## monoclinic Sn3Ge7Si2 in Cm, +2% equibiaxial strain in (010)
DFT (LDA) results
DOS near EF (about ±0.4 eV): 0.169 states/eV per atom

## RbCrSe2O8 in P-3, spins parallel
DFT-PBEsol results
cell parameter a: 4.956 Å
unit-cell edge length c: 8.597 Å
ρ: 3.844 g cm⁻³
average nearest-neighbor distance: 1.803 Å

## RhPtNiGa in F-43m, +1.5% biaxial strain in the (110) plane
DFT-r2SCAN results
DOS near EF (about ±0.2 eV): 0.814 states/eV per atom
mean Fermi velocity ⟨vF⟩: 2.188 10⁵ m/s
spin polarization around the Fermi energy: -78.84 %
maximum atom-resolved spin moment: 0.961 Bohr magnetons
μ_orb of the most magnetic element: 0.059 Bohr magnetons
energy relative to the unstrained structure: 1.655 meV/atom

## orthorhombic Al2B2NAs3 in Amm2, lattice fixed to that of Ga2B2NAs3
DFT-HSE06 results
theoretical band-gap energy: 0.00 eV

## orthorhombic Bi2GeO5 in Cmc21, -1.5% equibiaxial strain in (001)
EV93 results
theoretical Eg^dir: 2.979 eV
experimental value: Bi2GeO5 (orthorhombic, Cmc21): optical gap 3.35 eV (powder, nanostructure, from absorption edge near 370 nm, nanosheet microflowers, UV-vis diffuse reflectance)

## orthorhombic Al5N3PAs in Imm2
DFT-PBEsol results
average volume per atom: 14.1 Å3/atom

## Lu3Ru2Pt in P4/mmm
MACE-MPA-0 (machine-learned potential) results
lowest Γ-point phonon frequency excluding acoustic modes (imaginary reported as negative): 50.18 1/cm

## 2H-MoTe2
SCAN results
electron effective mass m*: 0.50 mₑ

## tetragonal Ag3Pt in I4/mmm
PET-OMAD-S (machine-learned potential) results
average volume per atom: 16.1 Å3/atom

## orthorhombic Fe3Cr5 in Cmmm
DFT-PBEsol results
lowest Γ-point phonon frequency excluding acoustic modes (imaginary reported as negative): 141.3 1/cm

## rhombohedral CuPd in R-3m, 9 GPa
DFT (LDA) results
average volume per atom: 12.2 Å3/atom
experimental value: CuPd (Pm-3m) at ambient pressure: volume 13.34 Å³/atom (diffraction)

## monoclinic C18H10O2 in P21/c
DD-PBE0 results
theoretical band-gap energy: 4.44 eV

## orthorhombic Sn2CaSe3 in Immm
SOGGA results
remark: doubtful: the gap is so narrow that the bands may be inverted
directional harmonic mean hole mass ⟨1/mh*⟩⁻¹: 0.111 mₑ

## orthorhombic ZrLi2Rb2Se4 in C222
DFT-PBEsol results
bulk elastic modulus: 17 GPa

## layered perovskite RuSr2O4, 15 GPa
DFT-r2SCAN results
DOS near EF (about ±0.2 eV): 0.426 states/eV per atom

## PdCo2Pt5Ni2 in P2/m, -1% uniaxial strain along [100]
vdW-DF2 results
DOS near EF (about ±0.2 eV): 1.212 states/eV per atom
spin polarization around the Fermi energy: -43.16 %
maximum atom-resolved spin moment: 1.806 Bohr magnetons

## hexagonal Al3Pd2U in P6/mmm
WC results
remark: not the ground state
DOS near EF (about ±0.2 eV): 1.367 states/eV per atom
spin polarization around the Fermi energy: 69.49 %
maximum atom-resolved spin moment: 1.962 Bohr magnetons
experimental value: ordered moment 0.85 μB (hexagonal, for U)

## monoclinic In4NP2As in Pm, -1% equibiaxial strain in (100)
DFT-r2SCAN results
longest center-to-vertex distance in the As coordination polyhedron: 2.661 Å
strain perpendicular to the (100) plane: 0.574 %

## TaVS4 in C2/m
rVV10 results
net spin moment: 0.28 Bohr magnetons per atom

## Ti5Al2C3 in R-3m, -2% biaxial strain in the (11-20) plane
DFT-PBEsol results
average volume per atom: 12.5 Å3/atom

## cubic Pd in Fm-3m
EAM (force field) results
average volume per atom: 14.7 Å3/atom
experimental value: volume 14.75 Å³/atom (diffraction)

## monoclinic ordered Ba0.25Sr0.75PtTe in C2/m, uniaxially strained by +0.5% along [010]
DFT-HSE06 results
theoretical band-gap energy: 0.00 eV

## orthorhombic TiLiNO in Pmmn
RPA@r2SCAN results
remark: doubtful: it includes the strain energy of another functional's geometry
enthalpy of formation: -2.13 eV atom⁻¹

## MnSnS4 in P2/m, spins alternating (001) planes
BEEF-vdW results
net spin moment: 0.00 Bohr magnetons per atom